## o-HfO<sub>2</sub> (space group Pca2<sub>1</sub>)
AM05 results
theoretical maximum gap around the Fermi energy: 4.301 eV
theoretical energy gap between occupied and unoccupied states: 4.301 eV
expt.: HfO2 (phase not stated): band gap 5.55 eV

## Sb<sub>2</sub>Se<sub>2</sub>Te (space group R-3m), mercury atom occupying an antimony lattice site (Hg<sub>Sb</sub>), sublattice concentration 1/14
r2SCAN+D3(BJ) results
theoretical maximum gap around the Fermi energy: 0.690 eV
theoretical energy gap between occupied and unoccupied states: 0.000 eV

## MgSeTeZn (space group R3m), bismuth atom occupying a selenium lattice site (Bi<sub>Se</sub>), sublattice concentration 1/16
HISS results
theoretical maximum gap around the Fermi energy: 1.397 eV
theoretical energy gap between occupied and unoccupied states: 1.080 eV
total spin magnetic moment of the cell: 1 Bohr magnetons
maximum atom-resolved spin moment: 0.292 Bohr magnetons

## Br<sub>4</sub>InK<sub>2</sub>Na (space group P2/m), thallium atom occupying an indium lattice site (Tl<sub>In</sub>), sublattice concentration 1/4
HSE06 results
theoretical maximum gap around the Fermi energy: 3.778 eV
theoretical energy gap between occupied and unoccupied states: 3.778 eV

## bridgmanite (MgO<sub>3</sub>Si) (space group Pnma), lead atom occupying a magnesium lattice site (Pb<sub>Mg</sub>), sublattice concentration 1/8
PBEsol results
theoretical maximum gap around the Fermi energy: 3.483 eV
theoretical energy gap between occupied and unoccupied states: 3.483 eV
expt.: undoped MgO3Si (enstatite, Pbca): band gap 8.8 eV (300 K, normal-incidence specular reflectance)

## BeS<sub>3</sub>Zn<sub>2</sub> (space group Imm2), aluminum atom occupying a beryllium lattice site (Al<sub>Be</sub>), sublattice concentration 1/5
HSE06 results
theoretical maximum gap around the Fermi energy: 3.874 eV
theoretical energy gap between occupied and unoccupied states: 0.000 eV

## CdP<sub>2</sub>Rb<sub>4</sub> (space group R-3m)
PBEsol results
theoretical maximum gap around the Fermi energy: 0.667 eV
theoretical energy gap between occupied and unoccupied states: 0.667 eV

## As<sub>4</sub>K<sub>7</sub>Nb (space group Pmn2<sub>1</sub>), neutral potassium monovacancy (V<sub>K</sub>) (11-fold site), simulation box of 24 atoms
r²SCAN results
theoretical maximum gap around the Fermi energy: 1.475 eV
theoretical energy gap between occupied and unoccupied states: 0.000 eV
expt.: undoped As4K7Nb (Pmn21): band gap 1.8 eV

## ordered Ge<sub>0.25</sub>Si<sub>0.75</sub> (space group Pmmn), neutral silicon antisite on the germanium site (Si<sub>Ge</sub>), simulation box of 32 atoms
DSH results
theoretical maximum gap around the Fermi energy: 1.124 eV
theoretical energy gap between occupied and unoccupied states: 1.124 eV

## cubic AsGa, sodium atom occupying a gallium lattice site (Na<sub>Ga</sub>), sublattice concentration 1/16
HISS results
theoretical maximum gap around the Fermi energy: 1.337 eV
theoretical energy gap between occupied and unoccupied states: 0.000 eV
expt.: undoped AsGa (F-43m): band gap 1.43 eV (bulk)

## cubic O<sub>3</sub>Y<sub>2</sub> (space group Ia-3), barium atom occupying an yttrium lattice site (Ba<sub>Y</sub>) (site 1 of 2), sublattice concentration 1/16
HSE06 results
theoretical maximum gap around the Fermi energy: 5.271 eV
theoretical energy gap between occupied and unoccupied states: 0.000 eV
total spin magnetic moment of the cell: 1 Bohr magnetons
maximum atom-resolved spin moment: 0.094 Bohr magnetons
expt.: undoped O3Y2 (Ia-3): band gap 5.6 eV (approximate value)

## InLiSe<sub>2</sub> (space group I4<sub>1</sub>/amd), tellurium atom occupying a selenium lattice site (Te<sub>Se</sub>), sublattice concentration 1/16
evGW0@r2SCAN results
theoretical maximum gap around the Fermi energy: 0.907 eV
theoretical energy gap between occupied and unoccupied states: 0.907 eV
expt.: undoped InLiSe2 (Pna21): band gap 2.85 eV

## ordered CdSe<sub>0.75</sub>Te<sub>0.25</sub> (space group Pm)
HSE06 results
theoretical maximum gap around the Fermi energy: 1.223 eV
theoretical energy gap between occupied and unoccupied states: 1.223 eV

## PtS<sub>5</sub>SeSn<sub>2</sub>, neutral tin monovacancy (V<sub>Sn</sub>) (next to 6 S) in a sheet, simulation box of 27 atoms
HSE12 results
theoretical maximum gap around the Fermi energy: 2.056 eV
theoretical energy gap between occupied and unoccupied states: 2.056 eV

## EuMg2H6 (space group P4/mmm)
HSE06 results
theoretical maximum gap around the Fermi energy: 1.653 eV
theoretical energy gap between occupied and unoccupied states: 1.653 eV
maximum atom-resolved spin moment: 6.844 Bohr magnetons

## LaO2 (space group C2/m), P substituting for O (5-fold site), 1 in 36
r²SCAN results
theoretical maximum gap around the Fermi energy: 1.734 eV
theoretical energy gap between occupied and unoccupied states: 0.768 eV

## LaNaO<sub>6</sub>Ti<sub>2</sub> (space group R3), neutral titanium antisite on the lanthanum site (Ti<sub>La</sub>), simulation box of 40 atoms
GW (G0W0@r2SCAN) results
theoretical maximum gap around the Fermi energy: 2.500 eV
theoretical energy gap between occupied and unoccupied states: 1.710 eV

## thortveitite-type Ge<sub>2</sub>In<sub>2</sub>O<sub>7</sub>, rhenium atom occupying an indium lattice site (Re<sub>In</sub>), sublattice concentration 1/6
HSE06 results
remark: doubtful: the moment doesn't fit the electron count, so bands are partly filled on this k-mesh
theoretical maximum gap around the Fermi energy: 2.020 eV
theoretical energy gap between occupied and unoccupied states: 0.000 eV
total spin magnetic moment of the cell: 2.75 Bohr magnetons
maximum atom-resolved spin moment: 2.520 Bohr magnetons
expt.: undoped Ge2In2O7 (C2/m): band gap 4.43 eV

## CdI<sub>2</sub>, two-dimensional crystal
vdW-DF2 results
theoretical maximum gap around the Fermi energy: 2.299 eV
theoretical energy gap between occupied and unoccupied states: 2.299 eV

## hexagonal MoSi<sub>2</sub>, lead atom occupying a silicon lattice site (Pb<sub>Si</sub>), sublattice concentration 1/18
HSE06 results
theoretical maximum gap around the Fermi energy: 0.417 eV
theoretical energy gap between occupied and unoccupied states: 0.417 eV

## α-As<sub>2</sub>Cu<sub>2</sub>O<sub>7</sub>
PBE0 results
remark: not the ground state
theoretical maximum gap around the Fermi energy: 4.087 eV
theoretical energy gap between occupied and unoccupied states: 4.087 eV
maximum atom-resolved spin moment: 0.802 Bohr magnetons

## tetragonal O<sub>3</sub>PbTi (space group P4mm)
WC results
theoretical maximum gap around the Fermi energy: 1.731 eV
theoretical energy gap between occupied and unoccupied states: 1.731 eV

## Al<sub>5</sub>Ga<sub>2</sub>InN<sub>8</sub> (space group P3m1)
SCAN0 results
theoretical maximum gap around the Fermi energy: 3.622 eV
theoretical energy gap between occupied and unoccupied states: 3.622 eV

## In5Al2NP6 (space group P1), Ge substituting for P (site 3 of 6), 1 in 12
HSE06 results
theoretical maximum gap around the Fermi energy: 0.687 eV
theoretical energy gap between occupied and unoccupied states: 0.000 eV